Calculated properties

formula	symmetry	method	volume [Å³ per atom]	expt.
Nb3Sb	Pm-3n	r2SCAN	18.4	volume = 18.24 Å³/atom (diffraction)
GaO	Immm	PET-OMAD-S (machine-learned potential)	13.5	-